Calculated properties

## L10 NiFe in P4/mmm, #123, (110) face, 10.7 Å thick film
DFT-PBEsol results
magnetic moment: 1.71 μB/atom

## triclinic Mg3ZnCd6In6 in P1, #1
PET-OMat-S (machine-learned potential) results
highest phonon frequency at q = 0 for the cell used in the calculation: 172.5 cm^-1

## monoclinic TiGeSi2O8 in C2, #5
r2SCAN+D3(BJ)-ATM results
direction-averaged hole mass m_h (harmonic mean): 2.580 m_0

## rhombohedral MgZnSi2O6 in R3, #146
PBEsol+D3(BJ) results
calculated bandgap energy: 4.27 eV

## AgP2 in P21/c, (001) surface, 10.9 Å film
HSE06@PBE results
remark: doubtful: the step to a band edge, which was taken from another method's bands, may not hold here
E_vac − E_CBM: 5.08 eV

## trigonal TaMoN2 in P3m1, #156, neutral vacancy on the Mo sublattice (site 1 of 2), 32-atom supercell, elemental reference states
DFT-PBEsol results
remark: doubtful: it includes the strain energy of another functional's geometry
E_f: 2.43 eV

## trigonal WMo3S4Se4 in P3m1, #156
HSE06@PBE results
calculated max. energy gap near E_F: 0.985 eV
calculated electronic gap between occupied and empty levels: 0.985 eV

## beta-silicon nitride
DFT-HSE06 results
calculated minimum direct band gap: 6.003 eV
measured: Si3N4 (Fd-3m): band gap = 4.85 eV (powder, soft X-ray emission and absorption)